VW [Cmmm], (041) face by DFT (PBEsol) → γ_surf 3.62 J/m²
Cs2RbO [P-3m1], (10-13) face by r2SCAN+rVV10 (remark: perhaps lowered by a distortion) → γ_surf 0.08 J/m²
Be2PH [Pmc21] by an NMR calculation (GIPAW in r2SCAN-L, calibrated on measured shifts) → ³¹P chemical shift -456 ppm
Ta5SiSb2 [I4/mcm], (211) face by r2SCAN+rVV10 → γ_surf 1.93 J/m²
CaTiN2 [I-42d], (110) face by r2SCAN meta-GGA → γ_surf 1.58 J/m²
Pt2TiO6 [P42/mnm] by Slack's formula on r2SCAN+U's elastic constants → lattice thermal conductivity at 300 K from the Slack model 3.6 W m-1 K-1
SmPd5Ag4 [Cmmm] by r2SCAN meta-GGA → minimum over directions of the r2SCAN phonon-limited resistivity ρ at 300 K 4.73 μΩ·cm, ρ_max/ρ_min over crystal directions in r2SCAN 1.83, phonon-limited resistivity at 77 K from the Ziman formula (r2SCAN) 1.15 μΩ·cm, temperature coefficient of resistivity (TCR) due to electron-phonon scattering at 300 K, calculated with r2SCAN 0.350 % per K, Drude relaxation time at 300 K (r2SCAN) 44.9 fs, plasma energy ħω_p (r2SCAN) 4.21 eV
RhSn [P213] by r2SCAN meta-GGA → D_calc 10.75 g/cm^3, E_compound − E_competing phases 27 meV atom⁻¹, cohesive energy per atom 4.81 eV/atom, density of states at the Fermi level 0.22 per eV per atom
Hf2ZrO6 [C2/m] by r2SCAN0, of the electrons alone, at long wavelengths → n 1.872, optical birefringence 0.065
Sc4Ir8Al3Si [Pm-3m] by r2SCAN meta-GGA → formation energy -1.01 eV/atom
h-boron nitride by r2SCAN meta-GGA → r2SCAN electronic dielectric constant 3.88; vs experimental value: electronic permittivity = 2.86 (hexagonal (hBN), along c, optical measurements)
CrRh3O6 [R3] by r2SCAN meta-GGA → atomic volume 10.4 Å^3/atom